Within PBE, NbTaCN(112̄0) surface in R3m (t_film = 9.4 Å) is found to have a workfunction of 3.93 eV. NiPdSi in P31m was studied in LDA, where its unit-cell edge length a equals 6.031 angstrom and its cell length c equals 3.425 angstrom. NbTa₂C₃(0 0 1) surface in Immm (t_film = 9.5 Å) was studied in LDA (remark: doubtful: it includes the strain energy of another functional's geometry), where its specific surface energy equals 3.82 J m-2. The (100) surface of Li2GeO3 in Cmc21 (9.7 Å film) was studied in HSE06@PBE, where its calculated Eg^dir equals 5.670 eV. In the lab, bulk Li2GeO3 (Cmc21) shows an optical gap of 6.0 eV. Within rev-vdW-DF2, HgCdSeTe(112̄0) surface in R3m (t_film = 6.7 Å) is found to have an ionization potential (IP) of 5.29 eV. Within r²SCAN+rVV10, the (1 1 0) face of hafnon (HfSiO₄) (t_film = 11.6 Å) (remark: doubtful: it includes the strain energy of another functional's geometry) is found to have a specific surface energy of 1.74 J m-2. Within PBE, SnHfSe₄(0 0 1) surface in I4₁/a (t_film = 10.3 Å) is found to have a workfunction of 5.93 eV. SrCO₃(1 1 0) surface in Pnma (t_film = 11.2 Å) was studied in PBE0@PBE, where its calculated Eg^dir equals 5.945 eV.